Simulation summary

crystal  space group  theory  result  lab value
WMoBr₄Cl₂  C2/m  r2SCAN+U+rVV10  formation energy per atom -0.88 eV atom⁻¹  -
ordered LiBr₀.₅Cl₀.₅  P4̄m2  PBE  density 2.31 g/cm3; cohesive energy E_c 3.22 eV atom⁻¹  -
LiTlGeCl₄  Cc  r2SCAN  formation energy per atom -1.30 eV atom⁻¹  -
Rb₂Zn₃O₄  C2/c  DD-r2SCANH with spin-orbit coupling  theoretical energy gap 4.37 eV  -
titanium dioxide  I4/mmm  HSE06  magnetic moment per atom 0.00 μB per atom  -
MnVO₃  I4₁/amd  r2SCAN+U  density 3.45 g/cm3  -
Li₄TaO₄F  C2/m  r2SCAN  density 5.32 g/cm3; cohesive energy E_c 5.40 eV atom⁻¹  -
rocksalt calcium oxide  -  HSE06  theoretical lowest direct bandgap 5.73 eV  smallest direct gap = 7.08 eV (assigned to Γ though others put the least direct gap at X, at an unstated temperature)
lutetium scandate  Pnma  r2SCAN  density 7.48 g/cm3; energy above the convex hull of competing phases 43 meV/atom; cohesive energy E_c 7.19 eV atom⁻¹  -
Ba3Ni2TaO9  Cm  r2SCAN+U  density 6.92 g/cm3; energy above the convex hull of competing phases 38 meV/atom  -
Lu2ScIr2Ga3  P-6m2  PBE  average volume per atom 19.2 Å^3/atom  -
LaAu₃Si  I4mm  r2SCAN  magnetic moment per atom 0.00 μB per atom  -
BaCu₂Ge₂  Pnma  r2SCAN  average volume per atom 20.7 Å^3/atom  -
K₂NpO₄  I4/mmm  r2SCAN  formation energy per atom -2.72 eV atom⁻¹  K2NpO4 (phase not stated): formation enthalpy = -1784.3 kJ/mol (298.15 K)
Cs₂Zn₃TeS₃  C2  r2SCAN+rVV10  magnetic moment per atom 0.00 μB per atom  -
BaPbLaFeO₆  Pc  r2SCAN+U  magnetic moment per atom 0.00 μB per atom  -